First-principles data

compound & space group & system & functional & remark & result & expt. \\
\hline
Co3NiSi8 & Pm-3m & -1.5% biaxial strain in the (110) plane & PET-OMAD-S (machine-learned potential) & - & strain energy E$_{s}$ 6.034 meV atom⁻¹; average in-plane stress (tensile positive) -5.242 GPa & - \\
hexagonal ScC$_{2}$ & P6/mmm & - & GGA-PBEsol & - & V/N 8.2 Å³ per atom & - \\
cubic Fe$_{4}$C & Pm-3m & lattice parameters set to Fe$_{4}$N values & PW91 & - & mean density of states in a window of roughly ±0.2 eV centred on E$_{F}$ 1.112 states/eV per atom; near-E$_{F}$ spin polarization -50.46 %; highest spin moment of any atom 2.929 Bohr magnetons & - \\
GaSc3AlN5 & R3m & - & MACE-MPA-0 (machine-learned potential) & - & min. optical phonon freq. at Γ (imag. as negative) 95.52 cm^-1 & - \\
trigonal ordered HgS$_{0.625}$Se$_{0.375}$ & P3m1 & under uniaxial strain of +0.8% in the [0001] direction & GGA-PBEsol & - & average transverse strain -0.258 % & - \\
orthorhombic Te$_{2}$Ta$_{2}$O$_{9}$ & Fdd2 & - & GGA-PBE & doubtful: it includes the strain energy of another functional's geometry & formation energy per atom -1.90 eV atom⁻¹ & - \\
tetragonal Ca$_{3}$AsTaO$_{7}$ & I4mm & - & BLYP & doubtful & mean density of states in a window of roughly ±0.4 eV centred on E$_{F}$ 0.052 states/eV per atom & - \\
Pb2SnTiO6 & P4/mmm & at 9 GPa & GGA-PBEsol & - & V/N 12.2 Å³ per atom & - \\
YVN2Br2 & R3m & - & PBE+D3(BJ) & - & formation energy per atom -1.24 eV atom⁻¹ & - \\
monoclinic ordered In$_{0.25}$Al$_{0.75}$N & Pm & (001) in-plane biaxial strain of +3% & GGA-PBE & - & calculated E$_{g}$^dir 1.865 eV & - \\
hexagonal ordered Mg$_{0.5}$Zn$_{0.5}$Se & P6$_{3}$mc & (0001) in-plane biaxial strain of +3.6% & PET-MAD-S 1.6 (machine-learned potential) & - & strain energy E$_{s}$ 18.71 meV atom⁻¹; average in-plane stress (tensile positive) 3.235 GPa & - \\
AlGaO3 & R-3 & - & GW (G0W0@PBE) & - & calculated E$_{g}$^dir 6.473 eV & AlGaO3 (alloy, R-3c): band gap 6.45 eV (film, XPS energy-loss onset) \\
cubic LiRhZn$_{2}$ & Fm-3m & - & r²SCAN & - & formation energy per atom -0.42 eV atom⁻¹ & - \\
luzonite-type In3GaAs4 & P-43m & +1.5% biaxial strain in the (001) plane & PBE+D3 & - & strain energy E$_{s}$ 2.539 meV atom⁻¹; average in-plane stress (tensile positive) 1.036 GPa & - \\
beta-MoB & Cmcm & at 5 GPa & r²SCAN & - & calculated band gap 0.00 eV & MoB (β, Cmcm) at ambient pressure: band gap 0 eV (metallic, no gap) \\
cubic AgPO$_{3}$ & Fd-3m & - & GGA-PBEsol & without LO-TO splitting & ω$_{max}$(Γ) 824 cm^-1 & - \\
orthorhombic As$_{2}$O$_{5}$ & Fdd2 & (100) in-plane biaxial strain of -2.4% & HSE06@PBE & - & calculated E$_{g}$^dir 4.046 eV & - \\
rhombohedral Ga$_{2}$NP & R3m & - & GGA-PBE & - & formation energy per atom -0.18 eV atom⁻¹ & - \\
tetragonal InTe & I4/mcm & (001) in-plane biaxial strain of +2% & SevenNet-l3i5 (machine-learned potential) & without LO-TO splitting & ω$_{max}$(Γ) 163 cm^-1 & - \\
TeI & - & 2D slab, biaxial in-plane strain ε = -1.5% & WC & - & ionisation energy 5.32 eV & - \\
monoclinic TaVP$_{2}$ & C2 & (001) in-plane biaxial strain of +1% & r²SCAN & - & cell parameter a 4.652 Å; lattice constant b 11.18 Å; length of lattice vector c 7.215 Å; density 8.224 g/cm³; average nearest-neighbour interatomic distance 2.428 Å; min. Ta–1NN distance 2.482 Å & - \\
trigonal K$_{4}$SbTaO$_{6}$ & P3 & - & r²SCAN & - & electron effective mass 1.32 m0 & - \\
monoclinic ordered In$_{0.5}$Ga$_{0.25}$Al$_{0.25}$Sb & Pm & - & PET-OMAD-S (machine-learned potential) & - & formation energy per atom -0.09 eV atom⁻¹ & - \\
rhombohedral AuAlI$_{4}$ & R-3m & at 0.5 GPa & PBE+D3(BJ) & - & ΔV/V -1.864 % & - \\
Si3Ge5 & Pmm2 & +1.5% biaxial strain in the (100) plane & r²SCAN & - & strain energy E$_{s}$ 5.406 meV atom⁻¹; average in-plane stress (tensile positive) 2.814 GPa & - \\
Na2NiCl4 & I41/amd & +3% biaxial strain in the (001) plane & GGA-PBEsol & - & magnetization M 0.29 Bohr magnetons per atom & - \\
orthorhombic GaB$_{3}$N$_{2}$P$_{2}$ & Pmm2 & lattice parameters set to GaB$_{3}$N$_{2}$As$_{2}$ values & rVV10 & - & calculated band gap 0.59 eV & - \\
rhombohedral LiCo$_{3}$Al$_{2}$O$_{8}$ & R3m & - & PBE+U & - & magnetization M 0.00 Bohr magnetons per atom & - \\
tetragonal ordered Ge$_{0.75}$Si$_{0.25}$ & P-4m2 & - & HSEsol & - & calculated E$_{g}$^dir 1.179 eV & - \\
Hf3Co3GeSi2 & P-6 & - & r²SCAN & - & magnetization M 0.12 Bohr magnetons per atom & - \\
rhombohedral ordered Hf$_{0.4}$Zr$_{0.6}$O$_{2}$ & R-3m & - & GGA-PBEsol & doubtful: it includes the strain energy of another functional's geometry & formation energy per atom -3.54 eV atom⁻¹ & - \\
GeZrO4 & P4/mmm & - & GGA-PBEsol & - & density 6.238 g/cm³; average nearest-neighbour interatomic distance 2.123 Å; cell parameter a 3.496 Å; length of lattice vector c 4.962 Å; ⟨d⟩ from the Ge site to its 8 NNs 2.113 Å & - \\